DFT results

[PBE0@PBE] SnSiO4 (P-421m), on the lattice of SnGeO4: calculated band gap = 3.76 eV
[HSE06@PBE] InAlSb2 (P-4m2): calculated band gap = 1.33 eV
[GW (G0W0 from PBEsol)] ScGaS3 (P3m1): calculated band gap = 2.41 eV
[revPBE] Ti3Mn3Sn2 (P-6m2), +1% uniaxial strain along [0001] (remark: doubtful): calculated band gap = 0.00 eV
[HSE06] Cd3ZnSeTe3 (R3m), at 0.5 GPa: calculated band gap = 1.25 eV
[PBEsol] Cs2AgYCl6 (Fm-3m): calculated band gap = 3.69 eV
[PBE] GaAlPSb (P3m1): calculated band gap = 0.19 eV
[HSE06] SrTiO3 (Amm2): calculated band gap = 3.32 eV; vs experimental value: SrTiO3 (perovskite, Pm-3m): band gap = 3.25 eV (ellipsometry)
[PBE0@PBE] MgCdSe2 (R3m), -1% biaxial strain in the (10-10) plane: calculated band gap = 2.74 eV
[SCAN] Ti2HfCN2 (P3m1): calculated band gap = 0.00 eV
[HSE06@PBE] Sn2NBr, sheet, +1.6% uniaxial strain in its plane, at right angles to a shortest lattice vector, other dimensions held: calculated band gap = 1.12 eV
[LDA] Al3PAs2 (I-4m2): calculated band gap = 1.38 eV
[r2SCAN] NaLiAs2F12 (R-3m): calculated band gap = 5.65 eV
[PW91] InAlN2 (R-3m): calculated band gap = 1.72 eV; vs experimental value: Al0.5In0.5N (alloy, wurtzite, P63mc): optical gap = 2.56 eV (film, sputtered on sapphire, degenerate n-type 10^20-10^21 cm-3, Burstein-Moss shifted)
[PBE] Si4GeC3 (Cm), +1.5% uniaxial strain along [010], other dimensions held: calculated band gap = 0.00 eV
[GW (G0W0 from LDA)] GeTe (P63mc): calculated band gap = 0.54 eV; vs experimental value: GeTe (R3m): optical gap = 0.8 eV (crystalline, approximate absorption edge, probably Burstein-shifted above the true gap)